Crystal & Symmetry & System & Functional & Remark & Result & observed \\
\hline
h-BN-type magnesium oxide & - & - & DFT (PBE) & doubtful: it includes the strain energy of another functional's geometry & energy relative to the rock-salt phase 36.01 meV per atom & - \\
orthorhombic ordered Cd0.5Mg0.25Zn0.25Te & Fmm2, #42 & - & PET-OMat-S (machine-learned potential) & - & ΔE relative to the I-4 configuration 0.939 meV per atom & - \\
rhombohedral GeSi2N4 & R3m, #160 & - & DFT (PBEsol) & - & static k value 13.4 & - \\
monoclinic Al5GaP2Sb4 & Cm, #8 & +4.5% uniaxial strain along [010] & HSE06@PBE & - & computed Eg^dir 0.820 eV & - \\
double perovskite InAgCs2F6 & - & - & DFT (r2SCAN) & - & volume per atom 18.6 A^3/atom & - \\
Ruddlesden-Popper MnSr2O4 & - & +1.12% shear strain between [100] and [001] & SevenNet-l3i5 (machine-learned potential) & - & strain energy per atom 0.291 meV per atom; shear stress component 0.623 GPa & - \\
rhombohedral barium titanate & R3m, #160 & +3% biaxial strain in the (0001) plane, other dimensions held & DFT (PBE) & - & computed Eg^dir 3.370 eV & unstrained BaTiO3 (tetragonal, P4mm): smallest direct gap 3.05 eV (single crystal, 298 K, from k^2 extrapolation, optical absorption edge) \\
trigonal tungsten aluminum nitride WAlN2 & P3m1, #156 & +2.4% biaxial strain in the (0001) plane & PET-OMAD-S (machine-learned potential) & - & volume per atom 11.4 A^3/atom & - \\
HfSi5N8 & F-43m & - & GFN1-xTB (tight binding) & doubtful & effective mass of electrons 4.97 m_0 & - \\
Ru2IrNiSi8 & R3m & - & SevenNet-l3i5 (machine-learned potential) & without LO-TO splitting & highest phonon wavenumber at q = 0 (without LO–TO splitting) 366 cm-1 & - \\
ZrTa2B3 & P-3m1 & on the lattice of ZrTa2C3 & DFT (PBEsol) & - & N(E) within ~0.2 eV of EF 0.242 states/eV per atom & - \\
ScSb5O12 & R-3m & - & DFT (PBEsol) & - & volume per atom 13.2 A^3/atom & - \\
hexagonal beryllium hafnium aluminum antimonide Be2Hf2AlSb & P-6m2, #187 & -1.6% biaxial strain in the (0001) plane & rVV10 & - & N(E) within ~0.2 eV of EF 0.136 states/eV per atom & - \\
rhombohedral niobium tungsten carbide Nb4WC5 & R-3m, #166 & on the lattice of Zr4WC5 & DFT (PBEsol) & - & N(E) within ~0.2 eV of EF 0.500 states/eV per atom & - \\
alpha-mercury sulfide & - & -2.25% biaxial strain in the (10-10) plane & PBEsol+D3(BJ) & - & computed Eg 0.19 eV & unstrained HgS (P3121): band gap 2.0 eV (red form) \\
MoNbS3Se & - & two-dimensional crystal & DFT (PBE) & doubtful & electron work function 5.97 eV & - \\
trigonal ScGe2SbTe5 & P3m1, #156 & +3% biaxial strain in the (0001) plane, other dimensions held & rev-vdW-DF2 & - & average nearest-neighbor distance 2.977 Å; smallest first-neighbour distance of scandium 2.915 Å; longest Sc–X distance (X = first-shell neighbor) 3.072 Å & - \\
orthorhombic ruthenium cobalt palladium silicide RuCoPdSi6 & Imm2, #44 & - & PET-OMat-S (machine-learned potential) & - & modulus of rigidity (Hill average) 56.05 GPa; Young's modulus (Voigt–Reuss–Hill average) 148.8 GPa; Voigt-Reuss-Hill Poisson ratio ν_VRH 0.328; polycrystalline longitudinal sound velocity 6.284 km s⁻¹; isotropic aggregate VS 3.182 km s⁻¹; elastic Debye temperature θD 435.5 K & - \\
bromargyrite (silver bromide) & - & +1% biaxial strain in the (111) plane & PW91 & - & strain energy per atom 0.518 meV per atom; mean in-plane normal stress in the tension-positive convention 0.362 GPa & - \\
tetragonal rubidium lead oxide Rb6PbO5 & I4mm, #107 & - & MACE-MPA-0 (machine-learned potential) & - & volume per atom 22.5 A^3/atom & - \\
zabuyelite (lithium carbonate) & C2/c, #15 & -0.75% biaxial strain in the (100) plane & DFT (PBE) & doubtful & harmonic average of the effective mass of holes over crystal directions 5.392 m_0 & - \\
Mg7Li & P-6m2 & -1.5% biaxial strain in the (0001) plane & PBE+D4 & - & volume per atom 21.6 A^3/atom & - \\
rhombohedral LiICl2 & R-3m, #166 & at 4.5 GPa & PBE+D3(BJ) & - & ΔV/V0 -21.33 % & - \\
tetragonal LaCa2CP & P4mm, #99 & +1.5% biaxial strain in the (001) plane, other dimensions held & DFT (PBEsol) & - & N(E) within ~0.2 eV of EF 0.120 states/eV per atom; strain energy per atom 3.571 meV per atom; mean in-plane normal stress in the tension-positive convention 1.752 GPa & - \\
monoclinic barium strontium titanium oxide Ba2SrTi3O9 & Pm, #6 & +2.4% biaxial strain in the (001) plane & rigid-ion Morse (force field) & doubtful & strain energy per atom 9.271 meV per atom; mean in-plane normal stress in the tension-positive convention 4.787 GPa & - \\
rhombohedral NaBiS2 (sodium bismuth sulfide) & R-3m, #166 & - & HSE06@PBE & - & computed Eg 2.12 eV & NaBiS2 (alloy, Fm-3m): band gap 1.4 eV (nanostructure, optical absorption) \\
tetragonal Nb-Ru-Al compound NbRuAl2 & I-4m2, #119 & - & DFT (PBEsol) & - & volume per atom 15.0 A^3/atom & - \\
tetragonal Li-Hg-Al compound LiHg2Al2 & P4/nmm, #129 & - & SevenNet-l3i5 (machine-learned potential) & - & formation energy per atom -0.03 eV/atom & - \\
orthorhombic zirconium aluminum boride ZrAlB4 & Pmmm, #47 & - & DFT (PBE) & - & N(E) within ~0.2 eV of EF 0.161 states/eV per atom & - \\
Pt3SeS5 & P3m1 & +3% biaxial strain in the (0001) plane & DFT (PBE) & doubtful & N(E) within ~0.2 eV of EF 0.104 states/eV per atom & - \\
orthorhombic Ti2CN & Pmmn, #59 & - & DFT (PBEsol) & - & volume per atom 9.6 A^3/atom & - \\
cubic ZrSiO4 (zirconium silicate) & F-43m, #216 & - & GW (G0W0@PBEsol) & - & computed Eg 7.17 eV & ZrSiO4 (amorphous): band gap 6.0 eV \\